We ran HSE06 on La2SnO5 [Pnma] and found that its theoretical lowest direct bandgap is 4.44 eV and its theoretical band gap with SOC is 4.43 eV.

When barium hexagallate (BaGa12O19) [P63mc, no. 186] is calculated with HSE06, the theoretical lowest direct bandgap is 4.11 eV and the theoretical band gap with SOC is 4.08 eV.

When Ga2GeS [I-42d, no. 122] is calculated with HSE06, the theoretical lowest direct bandgap is 1.47 eV, the ρ is 4.54 g cm⁻³ and the signed distance to the hull of all other phases (positive above) is 20 meV atom⁻¹.

When NaCl-type radium sulfide is calculated with HSE06, the theoretical lowest direct bandgap is 3.31 eV.

When Ba2LaCu2NbO8 [I4/mcm, no. 140] is calculated with PBE0, the theoretical lowest direct bandgap is 3.79 eV, the theoretical band gap with SOC is 3.18 eV, the ρ is 6.68 g cm⁻³ and the signed distance to the hull of all other phases (positive above) is -12 meV atom⁻¹.

When In2TeSe [R3m] is calculated with HSEsol, the theoretical lowest direct bandgap is 0.82 eV, the theoretical band gap with SOC is 0.73 eV, the ρ is 5.61 g cm⁻³ and the signed distance to the hull of all other phases (positive above) is 19 meV atom⁻¹.

We ran r²SCANh on Ca5ZnO6 [C2/m] and found that its theoretical lowest direct bandgap is 5.08 eV, its ρ is 3.85 g cm⁻³ and its signed distance to the hull of all other phases (positive above) is 60 meV atom⁻¹.

We ran HSE06 on Ba2CaWO6 [I4/m] and found that its theoretical lowest direct bandgap is 4.36 eV and its theoretical band gap with SOC is 4.33 eV. Measurements on it find an optical gap of 3.6 eV (at room temperature, from the onset of optical absorption) and a band gap of 3.6 eV (powder, diffuse reflectance).

When alpha-PbO2-type GeO2 [Pbcn] is calculated with r²SCANh, the theoretical lowest direct bandgap is 3.94 eV, the ρ is 6.42 g cm⁻³ and the signed distance to the hull of all other phases (positive above) is 37 meV atom⁻¹. Experiment gives GeO2 (phase not stated) a density of 4.228 g/cm³ (given as specific gravity). Experiment gives GeO2 (rutile, P42/mnm) a band gap of 4.68 eV.

We ran HSE06 on Dy3Cu3Sb4 [I-43d] (remark: 4f levels left out) and found that its theoretical lowest direct bandgap is 0.69 eV.

When brownmillerite-type dicalcium aluminate is calculated with HSE06, the theoretical lowest direct bandgap is 5.30 eV.

We ran HSE06 on SmAl3Br12 [P3121] (remark: 4f levels left out) and found that its theoretical lowest direct bandgap is 4.71 eV.

We ran HSE06 on K2Cd3Te4 [Pnma, no. 62] and found that its theoretical lowest direct bandgap is 2.36 eV.

When Ti2Sn3O10 [Cmm2, no. 35] is calculated with HSE06, the theoretical lowest direct bandgap is 3.61 eV.

When ordered Mg0.2Hg0.8Te [R3m, no. 160] is calculated with HSE06, the theoretical lowest direct bandgap is 0.31 eV.

When Bi4As2Se3 [P-3m1, no. 164] is calculated with HSE06, the theoretical lowest direct bandgap is 0.83 eV and the theoretical band gap with SOC is 0.00 eV.